Computed values

Task: estimate the HSE06 result for antifluorite rubidium telluride [Fm3̄m, cubic].
Answer: calculated Eg (direct) 2.93 eV

Task: estimate the r²SCAN result for triclinic Ca₇Ba₆H₂₆ [P1̄, triclinic] (spin-unpolarized).
Answer: calculated Eg (direct) 3.09 eV

Q: What does r²SCAN give for tetragonal CdNa₂SiO₄ [I4̄2m, tetragonal]?
A: The calculated Eg (direct) is 3.29 eV.

Q: What does HSE06 give for half-Heusler SnRhTa?
A: The calculated Eg (direct) is 2.09 eV.

Q: What does HSE06 give for orthorhombic LaYO₃ (lanthanum yttrium oxide) [Ibca, orthorhombic]?
A: The calculated Eg (direct) is 5.24 eV, the ρ_calc is 5.55 g/cc and the signed distance to the hull of all other phases (positive above) is 32 meV atom⁻¹.

Task: estimate the HSE06 result for cubic barium zirconate [Pm3̄m, cubic].
Answer: calculated Eg (direct) 4.98 eV, ρ_calc 6.23 g/cc and signed distance to the hull of all other phases (positive above) -48 meV atom⁻¹
In the lab, it shows a smallest direct gap of 4.86 eV (cubic perovskite, UV-visible transmittance) and a density of 6.26 g/cm³ (cubic, theoretical (X-ray) density).

Q: What does HSE06 give for Ag2CdSiS4 [Pc]?
A: The calculated Eg (direct) is 2.63 eV.
In experiments on Ag2CdSiS4 (Pmn21), the band gap is 2.56 eV (powder, diffuse reflectance).

Q: What does HSE06 give for double perovskite ScKRb₂F₆ [Fm3̄m, cubic]?
A: The calculated Eg (direct) is 8.68 eV.

Q: What does HSE06 give for orthorhombic Li₂CoC₂O₆ [Fdd2, orthorhombic]?
A: The calculated Eg (direct) is 5.11 eV.

Task: estimate the HSE06 result for Mg2NF [I41/amd].
Answer: calculated Eg (direct) 3.67 eV

Q: What does HSE06 give for cubic pyrochlore scandium pyrogermanate?
A: The calculated Eg (direct) is 5.71 eV.

Q: What does HSE06 give for rhombohedral TlYB₂O₆ [R3̄, rhombohedral]?
A: The calculated Eg (direct) is 4.72 eV, the ρ_calc is 5.86 g/cc and the signed distance to the hull of all other phases (positive above) is 15 meV atom⁻¹.

Q: What does HSE06 give for monoclinic AlSe₂H [Pm, monoclinic]?
A: The calculated Eg (direct) is 4.17 eV.

Task: estimate the HSE06 result for monoclinic Li₂B₂Se₅ [C2/c, monoclinic].
Answer: calculated Eg (direct) 2.71 eV

Q: What does HSEsol give for Zn3TeSe2 [Cc]?
A: The calculated Eg (direct) is 2.17 eV, the calculated SOC-corrected band gap is 1.98 eV, the ρ_calc is 5.53 g/cc and the signed distance to the hull of all other phases (positive above) is 14 meV atom⁻¹.

Q: What does r2SCAN+rVV10 give for monoclinic SnHgAg₂Te₂S₂ [C2, monoclinic]?
A: The calculated Eg (direct) is 0.25 eV.

Task: estimate the HSE06 result for tetragonal Be₂TeSe [P4̄m2, tetragonal].
Answer: calculated Eg (direct) 2.62 eV

Q: What does HSE06 give for orthorhombic Sn₂Ti₃O₁₀ [Cmm2, orthorhombic]?
A: The calculated Eg (direct) is 3.40 eV.

Q: What does HSE06 give for SrY2F8 [C2/m]?
A: The calculated Eg (direct) is 9.46 eV.

Q: What does HSE06 give for orthorhombic Cr₂PdO₆ [Pnnm, orthorhombic]?
A: The calculated Eg (direct) is 2.18 eV and the calculated SOC-corrected band gap is 2.16 eV.

Q: What does HSE06 give for orthorhombic SnTiO₄ [Cmmm, orthorhombic]?
A: The calculated Eg (direct) is 3.40 eV.

Task: estimate the HSE06 result for Ca2BiGaO6 [R3].
Answer: calculated Eg (direct) 2.62 eV and calculated SOC-corrected band gap 2.52 eV

Task: estimate the HSE06 result for trigonal In₂Sc₄O₉ [P3̄, trigonal].
Answer: calculated Eg (direct) 4.62 eV

Q: What does r²SCAN give for Mg4TeSe2S [I-42m]?
A: The calculated Eg (direct) is 3.09 eV.